Calculated properties

Crystal	Space group	Case	Theory	Remark	Result	experiment
BaAu2Sn2	P4/nmm	-	G0W0@r2SCAN	-	excited-electron lifetime at 2 eV from one-shot GW 11.1 fs; electron IMFP at 2 eV (G0W0) 7.2 nm; electron IMFP at 5 eV (G0W0) 1.6 nm; quasihole lifetime at 2 eV from one-shot GW 5.9 fs; G0W0 hole inelastic mean free path at 2 eV 3.8 nm	-
r-BS	R-3m	-	r2SCAN+rVV10	-	magnetic moment 0.00 μB/atom	-
NaGeTe2	P-1	temperature: 300	Boltzmann equation in PET-MAD, on a structure that the potential relaxed and DFT didn't	-	Tr(κL)/3 at 300 K (BTE, ML interatomic potential) 0.76 W/(m·K); phonon thermal conductivity in the direction of highest conductivity at 300 K from Boltzmann transport calculations with an ML potential 1.30 W/(m·K); LTC in the most thermally resistive direction at 300 K from the phonon Boltzmann equation with MLIP force constants 0.46 W/(m·K); highest-to-lowest directional ratio of lattice thermal conductivity κl at 300 K obtained by solving the BTE with a machine learning potential (MLP) 2.81; directionally averaged lattice thermal conductivity κL of the isotopically pure crystal at 300 K from the phonon BTE with an ML potential 0.77 W/(m·K); mean ratio of phonon linewidth to phonon frequency at 300 K from the Boltzmann equation with MLIP force constants 3.47 %	-
Nb5Co	Cmmm	-	r2SCAN+rVV10, from the optical spectrum	-	free-carrier plasma frequency ωp 5.88 eV	-
Ga4GeSb2Te	I-4	-	r2SCAN+rVV10	-	bulk modulus K 56 GPa	-
gupeiite (Fe3Si)	-	-	phonons alone in PBEsol, with the spins held in order, at 300 K	-	mean free path of conduction electrons at 300 K limited by lattice vibrations alone 4.9 nm	-
Sc4ZrN4	I4/m	-	DFT-PBEsol	-	bulk modulus K 179 GPa	-
HfS3	P21/m	-	r2SCAN+rVV10	-	largest eigenvalue of κ_lat (r2SCAN, phonon BTE, T = 300 K) 24.34 W/(m·K); κL enhancement of the isotopically pure crystal over natural abundance at 300 K in r2SCAN with van der Waals interactions 0.85 %	-
Sc2SnO5	Amm2	-	DFT-r2SCAN	-	εs 11.5	-
HgBeSi2N4(101) slab	I-4	-	DFT-r2SCAN	may be polar	surface energy 1.65 J/m²	-
kuksite (Pb3Zn3(TeO6)(PO4)2)	-	-	r2SCANh	-	magnetic moment 0.00 μB/atom	-
LuZnGaO4	R3m	-	r2SCAN's bands fitted to HSE06's (with spin-orbit coupling)	-	input bandgap (HSE06+SOC) 4.04 eV	-
Pr4Ni3C5	C2/m	(001) surface, no spin	DFT-r2SCAN	-	work function φ 2.01 eV	-
SrAlSiN3	P21	-	AMSET without the carriers' screening of phonons (r2SCAN's bands fitted to HSE06's, with spin-orbit coupling)	-	p-type carrier mobility at 600 K computed with AMSET 6 cm2/V·s; AMSET power factor S²σ at optimal hole doping at 600 K 2.9 μW/(cm K²); AMSET thermopower at 600 K for 10¹⁹ cm⁻³ hole doping 375 μV/K; figure of merit zT at 600 K and optimal hole doping, using an assumed value of κl 0.15; hole mobility μh at 600 K along the second-highest-mobility axis (AMSET) 4 cm2/V·s; inverse hole lifetime due to polar phonons in the impurity-free crystal at 600 K 280.8 per ps	-
Mg2GaSbN4	Pmn21	-	DFT-r2SCAN	-	largest eigenvalue of κ_lat (r2SCAN, phonon BTE, T = 300 K) 76.82 W/(m·K)	-
C40 TaSi2	P6422	-	the Boltzmann equation for a metal (r2SCAN, scaled by Ziman's formula, with PBEsol's spin-orbit correction)	-	phonon contribution to the resistivity at 77 K from Ziman's formula with the r2SCAN functional and any spin-orbit coupling (SOC) correction 3.42 uOhm cm	-
Ta4GaC3	P63/mmc	-	DFT-r2SCAN	-	degree of current spin polarization (negative when minority-spin dominated) 0.00 %; smallest unscreened plasma frequency for any polarisation direction 3.69 eV; max. eigenvalue of the ωp tensor 4.20 eV; resistivity scaling figure of merit ρ0 × λ 17.0 10⁻¹⁶ Ω m²; best-axis resistivity scaling figure of merit ρ0 × λ 15.7 10⁻¹⁶ Ω m²; resistivity–mean free path product along the least favorable axis 20.5 10⁻¹⁶ Ω m²	-
BaPtAs2	Cmcm	-	r2SCAN+rVV10	-	G-modulus 33 GPa; elastic modulus 88 GPa	-
La3BiO6	P21/c	temperature: 300	DFT-r2SCAN	-	κL,c(300 K) from DFT (r2SCAN) + phonon BTE 1.60 W/(m·K)	-
HfTi4N4	C2/m	-	DFT-r2SCAN	-	formation enthalpy -1.76 eV per atom	-
CaZn(CO3)2	R-3	-	DFT-r2SCAN	-	formation enthalpy -2.00 eV per atom	-
schafarzikite-type NiSb2O4(110) slab	-	-	DFT-r2SCAN	-	surface energy 0.35 J/m²	-
LaTeCl	P4/nmm	-	DFT-HSE06	-	lattice thermal conductivity κa at 300 K (Boltzmann transport, HSE06 hybrid functional) 3.60 W/(m·K); phononic thermal conductivity κph parallel to the crystallographic b axis at 300 K from the BTE at the HSE06 level 3.60 W/(m·K); phonon thermal conductivity along c at 300 K from Boltzmann transport calculations with the HSE06 hybrid functional 2.78 W/(m·K); mean free path above which phonons carry half of the heat at 300 K (Boltzmann transport, HSE06) 10.3 nm; isotropic average of κl at 300 K in the absence of isotopic disorder (HSE06 Boltzmann transport calculation) 3.38 W/(m·K); 4-phonon scattering normalised by total scattering for heat-transporting modes at 300 K (phonon Boltzmann equation, HSE06 hybrid DFT) 8.7 %	-
RuRh4	R-3m	-	optB86b-vdW	-	crystal density 12.39 g/cm^3; decomposition energy (negative if stable) 13 meV atom⁻¹; Fermi-level density of states 1.22 per eV per atom	-
HfTiAl(21-30) slab	P63/mmc	-	DFT-PBEsol	-	work function φ 4.15 eV	-
Cs2Zn3F8	C2/m	-	DFT-r2SCAN	-	magnetic moment 0.00 μB/atom	-
Pd4Ga3Ge	R3	-	DFT-r2SCAN	-	G-modulus 59 GPa; elastic modulus 154 GPa	-
Fe3Ni4H	I4mm	-	DFT-PBEsol	-	electron-phonon resistivity at 300 K along the direction of highest conductivity 3.73 uOhm cm; mean current spin polarization ⟨P⟩ (e-ph scattering only) 83 %; magnitude of the average transport spin polarization (electron–phonon scattering only) 83 %; maximum spin polarization of the phonon-limited current over all directions 91 %	-
Cu2GeTeSe2	Imm2	-	DFT-r2SCAN	-	G-modulus 29 GPa; elastic modulus 75 GPa	-
Zn3TeO6	C2/c	-	DFT-r2SCAN	-	volume per atom 11.3 Å³/atom	volume = 11.32 Å³/atom (293 K, diffraction)
Aurivillius-phase SrBi2Ta2O9	Cmc21	-	DFT-HSE06	-	volume per atom 14.0 Å³/atom	volume = 14.20 Å³/atom (diffraction)
SrTa4O11	P6322	-	DFT-HSE06	-	calculated electronic band gap 5.10 eV	-